crystal	space group	theory	shear modulus [GPa]	Young's modulus [GPa]	lab value
TaMgB4	No. 191	PBEsol	181	420	-
L21 SnNi2Sc	-	r2SCAN+rVV10	61	162	-
Sn3CuBa2	No. 69	r2SCAN+rVV10	30	73	-
Zn2La2O5	No. 62	r2SCAN	43	116	-
HfCaN2	No. 166	r2SCAN	141	337	-
Ge2MoO6	No. 15	r2SCAN+U+rVV10	49	122	-
Zr3Te2	No. 139	r2SCAN+D4	34	82	-
CuMoTi2	No. 225	r2SCAN	66	175	-
CdCa3S4	No. 215	r2SCAN	8	23	-
SnMnNa2S4	No. 5	r2SCAN+rVV10	15	37	-
TcP3	No. 62	r2SCAN	132	315	-
CoMn	No. 221	r2SCAN	119	300	-
Mn3SiC	No. 63	r2SCAN	91	235	-
Fe2HoB2	No. 139	r2SCAN	96	236	-
TiScN2	No. 166	r2SCAN	193	462	-
HfMnLiSe4	No. 74	r2SCAN	19	51	-
InLa2Te	No. 123	r2SCAN+rVV10	26	66	-
V3Sr3Sb2O14	No. 2	r2SCAN	30	75	-
PaLaS4	No. 166	r2SCAN	30	81	-
W2AgTmO8	No. 82	r2SCAN	32	87	-
AlCr5V6	No. 71	r2SCAN	59	154	-
β-ZnP2	No. 14	r2SCAN	47	117	ZnP2 (P41212): shear modulus = 39.3 GPa (single crystal, ultrasonic velocities)
betaII-ZnLi2SiO4	-	r2SCAN	53	135	-
TaLiF6	No. 148	r2SCAN+D4	21	44	-
CrF3	No. 167	r2SCAN+U	47	105	-
Pm2SiO4Se	No. 57	r2SCAN	61	155	-
PtSiSb	Pbca	r2SCAN+rVV10	88	218	-
ScTi2W	Fm-3m	r2SCAN	9	26	-
Sc3AsTe	P21/m	r2SCAN+rVV10	43	108	-
Bi3La4Te	No. 139	PBEsol	29	75	-
ordered GaSb0.5P0.5	No. 122	r2SCAN	45	110	-
ScCu3S3	No. 148	r2SCAN	43	111	-